Calculated properties

Q: What does vdW-DF-cx give for CsCl-type TaMo (under biaxial strain of +1.5% in the (111) plane) (remark: without LO-TO splitting)?
A: The ω_max(Γ) is 232 cm⁻¹.

Q: What does GFN1-xTB (tight binding) give for As2 In3 P1 [P3m1] (remark: without LO-TO splitting)?
A: The ω_max(Γ) is 332 cm⁻¹.

Measurements on Si0.5Ge0.5 (diamond-type random alloy, Fd-3m) find a highest zone-centre phonon of 490 cm⁻¹ (film, 300 K, Raman scattering).
Task: estimate the GGA-PBE result for wurtzite Si0.5Ge0.5 [P63mc] (under biaxial strain of +2.4% in the (10-10) plane) (remark: without LO-TO splitting).
Answer: ω_max(Γ) 388 cm⁻¹

Q: What does PET-MAD-S 1.6 (machine-learned potential) give for Au1 In1 Sn2 [P-3m1] (remark: without LO-TO splitting)?
A: The ω_max(Γ) is 138 cm⁻¹.

Q: What does SevenNet-l3i5 (machine-learned potential) give for Cl5 Li2 P1 [I4/m] (remark: without LO-TO splitting)?
A: The ω_max(Γ) is 497 cm⁻¹.

Q: What does GGA-PBEsol give for ordered MgSe0.75Te0.25 [P3m1] (remark: without LO-TO splitting)?
A: The ω_max(Γ) is 316 cm⁻¹.

Measurements on unstrained BaTiO3 (Amm2) find a highest zone-centre phonon of 532 cm⁻¹ (Raman scattering).
Q: What does rigid-ion Morse (force field) give for BaTiO3 [Amm2] (+1.5% uniaxial strain along [010]) (remark: doubtful; without LO-TO splitting)?
A: The ω_max(Γ) is 643 cm⁻¹.

Q: What does MACE-MPA-0 (machine-learned potential) give for ordered CdS0.5Se0.5 [P-4m2] (in the unit cell of Hg2SSe) (remark: without LO-TO splitting)?
A: The ω_max(Γ) is 217 cm⁻¹.

Q: What does GGA-PBE give for hexagonal lanthanum oxysulfide (sheared by +4.5% between the [11-20] and [1-100] axes) (remark: without LO-TO splitting)?
A: The ω_max(Γ) is 394 cm⁻¹.

Task: estimate the GGA-PBEsol result for Ge1 O4 Ti1 [Cmmm] (remark: without LO-TO splitting).
Answer: ω_max(Γ) 798 cm⁻¹

Q: What does GGA-PBEsol give for Hf1 La1 N1 O2 [Pmma] (remark: without LO-TO splitting)?
A: The ω_max(Γ) is 898 cm⁻¹.

Q: What does PET-OMat-S (machine-learned potential) give for NbPdSi2 [Pmma] (remark: without LO-TO splitting)?
A: The ω_max(Γ) is 392 cm⁻¹.

Task: estimate the GGA-PBE result for Ga3SbAs2 [P3m1] (remark: without LO-TO splitting).
Answer: ω_max(Γ) 251 cm⁻¹

Task: estimate the PBEsol+D3(BJ) result for InGaAs2 [P3m1] (remark: without LO-TO splitting).
Answer: ω_max(Γ) 259 cm⁻¹

Q: What does GFN1-xTB (tight binding) give for ordered Ge0.75Si0.25 [P-3m1] (remark: without LO-TO splitting)?
A: The ω_max(Γ) is 322 cm⁻¹.

Q: What does GGA-PBE give for Sn2SeTe [R-3m] (at 6 GPa) (remark: without LO-TO splitting)?
A: The ω_max(Γ) is 141 cm⁻¹.

Q: What does PBE+D3(BJ) give for ZnSiN2 [R3m] (at 3 GPa) (remark: without LO-TO splitting)?
A: The ω_max(Γ) is 1020 cm⁻¹.

Task: estimate the MACE-MPA-0 (machine-learned potential) result for Ge1 O6 Ru1 Sr2 [I4/m] (remark: without LO-TO splitting).
Answer: ω_max(Γ) 673 cm⁻¹

Q: What does revPBE give for TaWO4 [Cmmm] (remark: without LO-TO splitting)?
A: The ω_max(Γ) is 669 cm⁻¹.

Q: What does GGA-PBEsol give for Mg2SSe [P-4m2] (remark: without LO-TO splitting)?
A: The ω_max(Γ) is 324 cm⁻¹.

Q: What does DFT-LDA give for YRh3C [Pm-3m] (+3% uniaxial strain along [111]) (remark: without LO-TO splitting)?
A: The ω_max(Γ) is 419 cm⁻¹.

Experimentally, unstrained Ga2S3 (Cc) has a highest zone-centre phonon of 411 cm⁻¹ (powder, infrared spectroscopy).
Q: What does CHGNet 0.3.0 (machine-learned potential) give for gallium sesquisulfide (Ga2S3) [R-3c] (under biaxial strain of +2.4% in the (0001) plane) (remark: without LO-TO splitting)?
A: The ω_max(Γ) is 300 cm⁻¹.

In the lab, unstrained AlP (zincblende, F-43m) shows a zone-centre TO phonon of 54.5 meV.
Q: What does GGA-PBEsol give for cubic aluminium phosphide (under biaxial strain of +2% in the (001) plane) (remark: without LO-TO splitting)?
A: The ω_max(Γ) is 428 cm⁻¹.

Measurements on ThTi2O6 (C2/m) find a highest zone-centre phonon of 765 cm⁻¹ (brannerite (monoclinic), ceramic, Raman spectroscopy).
Q: What does GGA-PBEsol give for thorium titanate (ThTi2O6) [C2/m] (remark: without LO-TO splitting)?
A: The ω_max(Γ) is 751 cm⁻¹.